| formula | symmetry | system | method | volume [Å³/atom] | expt. |
|---|---|---|---|---|---|
| Al2GaNAs2 | Immm, No. 71 | pressure: 2 GPa | DFT-r2SCAN | 14.6 | - |
| ZrGeO4 (zirconium orthogermanate) | R-3m, No. 166 | - | rigid-ion Morse (force field) | 26.6 | ZrGeO4 (I41/a): volume 10.41 Å³/atom (diffraction) |
| TiCr3Al2C2 | P3m1, No. 156 | uniaxially strained by +3% along [11-20] | MACE-MPA-0 (machine-learned potential) | 11.9 | - |
| La2ScTiO6 | P4/mmm, No. 123 | - | PET-OMat-S (machine-learned potential) | 13.0 | - |
| ordered Sn0.75Si0.25O2 | Cmmm, No. 65 | - | DFT-PBEsol | 11.0 | - |
| ZrCl4 | P2/c | +2.4% biaxial strain in the (010) plane | PBE+D3(BJ) | 28.4 | unstrained ZrCl4 (P2/c): volume 27.82 Å³/atom (diffraction) |
| cubic germanium(II) telluride | Fm-3m, No. 225 | - | RPBE | 28.8 | volume 27.16 Å³/atom (diffraction) |
| PtNiCu | P3m1, No. 156 | - | MACE-MPA-0 (machine-learned potential) | 13.1 | - |
| Ti2VMoSi8 | C222, No. 21 | - | DFT (LDA) | 13.1 | - |
| ordered InGa0.5Al0.5S3 | P-6m2, No. 187 | - | DFT-PBEsol | 20.6 | - |
| Er3V2C6 | P63/m | - | DFT-PBE | 13.3 | - |
| Ca2In2O5 | C2/c, No. 15 | - | DFT (LDA) | 13.2 | - |
| W2MoReSe8 | Pmm2, No. 25 | - | rev-vdW-DF2 | 20.5 | - |
| CoPdGe | P3m1, No. 156 | - | DFT-PBE | 14.1 | - |
| CsCuI3 | P6_3/mmc, No. 194 | - | DFT-PBE | 39.8 | - |
| Mg3Ag2S4 | P-43m, No. 215 | - | DFT-PBEsol | 21.8 | - |